First-principles data

PET-MAD-S 1.6 (machine-learned potential) predicts that a (110)-oriented surface of Hf₂TiC₃ (space group I4/mmm, no. 139) (9.0 Å film) has a surface energy per unit area of 1.83 J/m². PBEsol predicts that A-type Sc₂O₃ has a computed energy band gap of 3.41 eV. When Sc2O3 (Ia-3) is measured, the band gap is 6.3 eV. PBEsol predicts that ordered Si₀.₅Ge₂.₅N₄ (space group I4̄, no. 82) has a mixing enthalpy with respect to I4̄3d Ge₃N₄ and I4̄3d Si₃N₄ of 2.833 meV atom⁻¹. r²SCAN+rVV10 gives a neutral Al vacancy in ZnCdGaAl3O8 (space group R3m) (28-atom cell) a total magnetization of the cell of 3 μ_B and a maximum atom-resolved spin moment of 0.536 μ_B. HSE06 gives rock salt PbS a computed max. energy gap near E_F of 0.954 eV and a computed HOMO-LUMO gap of 0.954 eV. As measured, PbS (Fm-3m) has a band gap of 0.41 eV (direct). LDA predicts that a neutral Pt vacancy defect (Vac(Pt)) (site 1 of 3) in Zr₂Pt₃S₃Se₇ (space group P3m1, no. 156) (45-atom cell, from the pure elements) (remark: doubtful: it includes the strain energy of another functional's geometry) has a formation energy of 3.82 eV. LDA gives Bi substituting for Se (site 1 of 3) in a sheet of PdTa2S3Se3 (1 in 9) (remark: doubtful: it includes the strain energy of another functional's geometry) a substitution energy of 1.35 eV. rev-vdW-DF2 gives a (001)-oriented surface of B1 ZrN (4.6 Å film) (remark: doubtful: it includes the strain energy of another functional's geometry) a surface energy per unit area of 1.70 J/m².